We ran DFT (r2SCAN) on orthorhombic HfZrH<sub>2</sub> (Pmmm) and found that its average volume per atom is 12.7 Å^3/atom.

We ran DFT (r2SCAN) on orthorhombic La<sub>2</sub>NSeF (Cmme) and found that its calculated density is 6.01 g/cm³ and its atomisation energy per atom is 5.94 eV atom⁻¹.

When tetragonal AgZnVO<sub>4</sub> (I-4) is calculated with DFT (r2SCAN), the theoretical VBM–CBM gap is 2.49 eV.

We ran DFT (r2SCAN) on tetragonal YIrP (I4<sub>1</sub>md) and found that its calculated density is 9.26 g/cm³, its decomposition energy (negative if stable) is 11 meV/atom, its atomisation energy per atom is 6.22 eV atom⁻¹ and its N(E<sub>F</sub>) is 0.45 per eV per atom.

We ran DFT (r2SCAN) on cubic Li<sub>3</sub>Sn<sub>4</sub> (Im-3m) and found that its enthalpy of formation is -0.21 eV atom⁻¹.

We ran DFT (r2SCAN) on monoclinic NaCrSnS<sub>4</sub> (Pm) and found that its average volume per atom is 22.1 Å^3/atom.

We ran r2SCAN, from the Fermi surface on rhombohedral Th<sub>5</sub>Si<sub>4</sub>Te<sub>3</sub> (R3m) and found that its average unscreened plasma frequency is 3.93 eV.

We ran DFT (r2SCAN) on barium monoferrite (BaFe<sub>2</sub>S<sub>4</sub>) (I4/m) and found that its enthalpy of formation is -1.16 eV atom⁻¹.

When spinel MgSc<sub>2</sub>Se<sub>4</sub> is calculated with DD-r2SCANH with spin-orbit coupling, the DD-r²SCANH direct–fundamental gap difference E<sub>g</sub>,dir − E<sub>g</sub> is 0.00 eV.

We ran r2SCAN+rVV10 on orthorhombic PtGeTe (Pca2<sub>1</sub>) and found that its calculated density is 10.61 g/cm³, its decomposition energy (negative if stable) is 9 meV/atom and its atomisation energy per atom is 4.73 eV atom⁻¹.

We ran r2SCAN+rVV10 on orthorhombic CsBaI<sub>3</sub> (Cmcm) and found that its calculated density is 4.27 g/cm³, its decomposition energy (negative if stable) is 48 meV/atom and its atomisation energy per atom is 3.42 eV atom⁻¹. Experiment gives CsBaI3 (phase not stated) a density of 4.8 g/cm³ (single crystal, Eu-doped).

We ran r2SCAN+rVV10 on trigonal Pt<sub>3</sub>ZrTi<sub>2</sub>S<sub>12</sub> (P-31m) and found that its calculated density is 5.40 g/cm³ and its atomisation energy per atom is 4.97 eV atom⁻¹.

We ran DFT (r2SCAN) on NaBiS2 (R-3m) and found that its theoretical E<sub>g</sub> (direct) is 1.94 eV. As measured, NaBiS2 (alloy, Fm-3m) has a band gap of 1.4 eV (nanostructure, optical absorption).

When monoclinic Sr<sub>4</sub>GeS<sub>5</sub> (P2<sub>1</sub>/m) is calculated with r2SCAN+rVV10, the average volume per atom is 27.6 Å^3/atom.

We ran DFT (r2SCAN) on tetragonal NaBa<sub>2</sub>H<sub>2</sub>I<sub>3</sub> (I4/mmm) and found that its pressure derivative of the average refractive index (dn/dP) is 32.72 10⁻³ per GPa, its highest photoelastic stress coefficient is 7.39 per TPa and its largest longitudinal-mode acousto-optic figure of merit is 46 10⁻¹⁵ s³/kg.

When tetragonal SrBiI (I4/mmm) is calculated with DFT-PBEsol, the average volume per atom is 34.1 Å^3/atom.

We ran DFT (r2SCAN) on MoTeO6 (P1) (no spin) and found that its calculated density is 5.51 g/cm³ and its atomisation energy per atom is 4.60 eV atom⁻¹.

When CsTlF2 (C2/c) is calculated with r2SCAN+rVV10, the average volume per atom is 23.7 Å^3/atom.

When LiOH (I41/acd) is calculated with hybrid DFT (HSE06), the enthalpy of formation is -1.60 eV atom⁻¹. Experiment gives LiOH (P4/nmm) a formation enthalpy of -484.93 kJ/mol (298.15 K).

We ran hybrid DFT (HSE06) on trigonal LiP<sub>3</sub>S<sub>2</sub> (P-3m1) and found that its HSE06 band gap is 0.00 eV.

When rhombohedral Bi<sub>3</sub>InS<sub>6</sub> (R3m) is calculated with r2SCAN+rVV10, the m<sub>h</sub>* along the heaviest direction is 1.05 m₀, the vertical energy spacing from the valence band edge to the next band below is 0.58 eV, the smallest vertical gap to the next band up among states near the conduction band edge is 0.19 eV, the minimum energy spacing between the highest and second-highest valence bands near the band edge is 0.20 eV and the m*<sub>max</sub> (electrons and holes, all directions) is 13.23 m₀.

When tetragonal Zr<sub>3</sub>ReIn<sub>2</sub> (P4/mmm) is calculated with DFT (r2SCAN), the average volume per atom is 20.9 Å^3/atom.

We ran DFT (r2SCAN) on tetragonal As2 Co2 Na1 (I4/mmm, No. 139) and found that its calculated density is 5.68 g/cm³, its decomposition energy (negative if stable) is -5 meV/atom, its atomisation energy per atom is 3.56 eV atom⁻¹ and its N(E<sub>F</sub>) is 0.39 per eV per atom.

We ran an independent-particle absorption spectrum (r2SCAN, shifted to HSE06's gap) on orthorhombic AcTeBr (Pmmn) and found that its birefringence Δn at 589 nm is 0.342, its refractive index at 589 nm is 2.34 and its theoretical optical absorption edge minus bandgap is 0.39 eV.

We ran r2SCAN+rVV10 on hexagonal ZnTe (P6<sub>4</sub>22) and found that its calculated density is 6.29 g/cm³, its decomposition energy (negative if stable) is 141 meV/atom and its atomisation energy per atom is 2.49 eV atom⁻¹. In experiments on ZnTe (F-43m), the density is 5.65 g/cm³ and the cohesive energy is 109 kcal/mol.

We ran DFT-PBEsol on hexagonal GeNb<sub>3</sub>Se<sub>3</sub> (P6<sub>3</sub>/m) and found that its average volume per atom is 21.4 Å^3/atom.

We ran hybrid DFT (HSE06) on KBF4 (Cmcm) and found that its theoretical VBM–CBM gap is 10.27 eV.

When rhombohedral Li<sub>3</sub>BaCd<sub>2</sub>P<sub>3</sub> (R3m) is calculated with hybrid DFT (HSE06), the theoretical E<sub>g</sub> (direct) is 1.49 eV.

We ran hybrid DFT (HSE06) on cubic Ag1 Cs2 F6 Ga1 (Fm3̄m, No. 225) and found that its theoretical VBM–CBM gap is 4.88 eV.

We ran DFT-PBEsol on hexagonal NaYPt<sub>2</sub>As<sub>2</sub> (P6<sub>3</sub>/mmc) and found that its 300 K nanowire resistivity for a square cross section 8 nm on a side is 49.2 μΩ cm.

When tetragonal LuZnAlH (P4/nmm) is calculated with DFT (r2SCAN), the average volume per atom is 14.3 Å^3/atom.

We ran DD-r2SCANH with spin-orbit coupling on rhombohedral TlPaO<sub>4</sub> (R-3m) and found that its theoretical VBM–CBM gap is 3.08 eV.